EuAgSF (P4/nmm, tetragonal) by SevenNet-0 (machine-learned potential) (remark: without LO-TO splitting) => highest zone-center phonon frequency 284 cm-1
Na3WO4 (I-42m) by DFT-r2SCAN => density 4.409 g/cm³, mean distance to the nearest neighbour 2.021 Å, lattice constant a 5.523 Å, lattice constant c 7.822 Å, mean distance from the W site to its 4 nearest neighbours 1.841 Å
CuZnHgBSe4 (I-4, tetragonal), -1% uniaxial strain along [100] by rSCAN => calculated band gap 0.58 eV
Hf2ZrPd4Ge2Si2 (Immm, orthorhombic), on the lattice of Hf2ZrNi4Ge2Si2 by DFT-HSE06 => density of states within about 0.4 eV of the Fermi level 0.169 states/eV per atom
C14H10Br2 (P21/c, monoclinic), at 1.5 GPa by rVV10 => volume 10.2 Å³/atom; vs measured: C14H10Br2 (P21/c) at ambient pressure: volume = 11.83 Å³/atom (293 K, diffraction)
IrMn (P4/mmm, tetragonal) by rMS-RPBEl => formation energy -0.30 eV/atom
ScAlSi2 (P-3m1), on the lattice of YAlSi2 by DFT-PBEsol => mean distance to the nearest neighbour 2.569 Å, mean distance from the Sc site to its 9 nearest neighbours 2.954 Å
AgZn2GaS4 (Ama2, orthorhombic) by DFT-PBEsol => mean electron effective mass 0.13 m_e